Simulation summary

Task: estimate the PBEsol+U result for Te substituting for S in wurtzite ZnS in P63mc (5.56% Te).
Answer: calculated widest gap in the density of states around E_F 2.023 eV and calculated energy gap between occupied and unoccupied states 2.023 eV
Experiment gives undoped ZnS (2H, P63mc) a band gap of 3.91 eV (2 K, gap at Gamma).

Task: estimate the DFT-LDA result for germanium substituting for oxygen (site 1 of 4) in CaGa4O7 in C2/c, monoclinic (1 out of 14).
Answer: calculated widest gap in the density of states around E_F 1.528 eV and calculated energy gap between occupied and unoccupied states 0.971 eV

Q: What does MS-B86bl give for arsenic substituting for selenium (site 2 of 4) in Cd5PbSe6 in R3, rhombohedral (1 out of 24)?
A: The calculated widest gap in the density of states around E_F is 0.944 eV and the calculated energy gap between occupied and unoccupied states is 0.000 eV.

Q: What does HSE06 hybrid DFT give for a neutral missing fluorine atom in F4K2Pd in P4/mmm, tetragonal (supercell of 28 atoms) (remark: doubtful)?
A: The calculated widest gap in the density of states around E_F is 2.863 eV.

Q: What does HSE06 hybrid DFT give for mercury substituting for zinc (site 3 of 3) in Cd2MgTe6Zn3 in Pm, monoclinic (1 out of 12)?
A: The calculated widest gap in the density of states around E_F is 1.788 eV and the calculated energy gap between occupied and unoccupied states is 1.788 eV.

Task: estimate the DD-r²SCANH result for arsenic substituting for phosphorus in O7P2Zr in Pnnm, orthorhombic (1 out of 8).
Answer: calculated widest gap in the density of states around E_F 8.604 eV and calculated energy gap between occupied and unoccupied states 8.604 eV

Q: What does r2SCAN meta-GGA give for AsCsH2 in Cm, monoclinic?
A: The calculated widest gap in the density of states around E_F is 2.150 eV and the calculated energy gap between occupied and unoccupied states is 2.150 eV.

Q: What does DD-r²SCANH give for hafnium substituting for vanadium in m-LaO4V (1 out of 4) (remark: doubtful)?
A: The calculated widest gap in the density of states around E_F is 3.506 eV.
Measurements on LaO4V (P21/c) find an optical gap of 3.4 eV (roughly, from a Tauc plot that assumes an indirect gap, at room temperature, by diffuse reflectance, on a polycrystal).